First-principles data

When Sn₂SbAuSe₅ in P3m1 is calculated with PBE, the density of electronic states g(E) within roughly 0.2 eV on either side of the Fermi level is 0.444 states/eV per atom.
When TiMoSe4 in P-6m2 (-0.75% uniaxial strain along [0001]) is calculated with PBE+D3(BJ), the lattice parameter a is 3.357 Å, the c-axis length is 12.41 Å, the density ρ is 6.303 g/cm³, the mean nearest-neighbor separation is 2.538 Å, the minimum distance from Mo to its nearest neighbors is 2.541 Å and the longest Mo bond length in the first coordination shell is 2.541 Å.
We ran PBE on DyMnGe in Pnma and found that its heat of formation is -0.53 eV atom⁻¹.
When TiNbCo₄ in F4̄3m is calculated with PBEsol, the density ρ is 8.738 g/cm³, the mean nearest-neighbor separation is 2.456 Å, the lattice parameter a is 6.590 Å and the average Nb-site bond length (16 nearest neighbors) is 2.763 Å.
We ran TPSS on Ag₂CdMnCl₆ in R3 and found that its largest local magnetic moment (spin contribution) is 4.370 Bohr magnetons.
When LiBaAs in P6̄m2 ((0001) biaxial strain, ε = +1.2%) is calculated with GW (G₀W₀@PBEsol), the theoretical Eg is 1.03 eV.
We ran LDA on IrNbS in Pmn2₁ (keeping the IrSbS lattice) and found that its mean nearest-neighbor separation is 2.415 Å and its average Nb-site bond length (4 nearest neighbors) is 2.481 Å.
We ran r2SCAN on WMoSe₂Te₂ in P3m1 ((0001) biaxial strain, ε = +1.5%) and found that its theoretical Eg^dir is 1.138 eV.
When MgCd₅Se₆ in P3m1 is calculated with PBEsol, the lattice parameter a is 4.295 Å, the c-axis length is 20.96 Å, the density ρ is 5.257 g/cm³ and the mean nearest-neighbor separation is 2.620 Å.
We ran PBE on La2FeAlO6 in R-3 and found that its V/N is 11.4 Å3/atom.
We ran PBEsol on rutile SnO2 in P42/mnm and found that its bulk modulus K is 191 GPa. Experiment gives it a bulk modulus of 212.3 GPa (single crystal, 298 K, ultrasonic pulse superposition).
We ran PET-OMAD-S (machine-learned potential) on Li₃Pb in Fm3̄m (remark: without LO-TO splitting) and found that its maximum zone-center phonon frequency (no LO-TO splitting) is 330 1/cm.
When Li2Fe2PAs in P4mm is calculated with PBEsol, the heat of formation is -0.58 eV atom⁻¹.
We ran PBE on Mg₅Se₂Te₃ in C2/m (strained +1.12% in shear between [100] and [010]) and found that its softest optical mode frequency at q = 0 (negative if unstable) is 37.60 1/cm.
When N-phase NaNbO₃ is calculated with TPSS (remark: doubtful: it includes the strain energy of another functional's geometry), the total-energy difference E − E_Pm3̄m is -24.40 meV/atom.
We ran LAK on PbTi₂HfO₆ in P4/mmm and found that its density of electronic states g(E) within roughly 0.2 eV on either side of the Fermi level is 0.286 states/eV per atom.
We ran PBEsol on NaPF₄ in Cmcm (keeping the NaBF₄ lattice) and found that its mean nearest-neighbor separation is 1.673 Å and its average P-site bond length (4 nearest neighbors) is 1.635 Å.
When TaGe2 in I4/mmm is calculated with LDA (VWN), the density of electronic states g(E) within roughly 0.2 eV on either side of the Fermi level is 0.276 states/eV per atom and the mean Fermi speed is 7.801 10⁵ m/s.
We ran HSE06@PBE on NaCO2 in P21/c (+1% uniaxial strain along [010], other dimensions held) and found that its theoretical Eg^dir is 5.228 eV.
When CoNiAl₂ in Pm ((001) biaxial strain, ε = -1.6%) is calculated with PBEsol, the V/N is 11.7 Å3/atom.
We ran LDA on Cs₄WTeO₆ in P3 (strained +4.5% in shear between [11̄00] and [112̄0]) and found that its strain-induced change in total energy is 1.581 meV/atom and its shearing stress (τ) is 0.450 GPa.
We ran PBE+U on Li₅VF₈ in Cmmm and found that its heat of formation is -3.17 eV atom⁻¹.
We ran MACE-MPA-0+D3(BJ) (machine-learned potential) on NaLaTi2O6 in P4/mmm and found that its heat of formation is -3.26 eV atom⁻¹.
When ReMoO₆ in P4/mmm ((001) biaxial strain, ε = +1%) is calculated with PET-MAD-S 1.6 (machine-learned potential), the strain-induced change in total energy is 5.083 meV/atom and the ⟨σ∥⟩ (tension positive) is 5.935 GPa.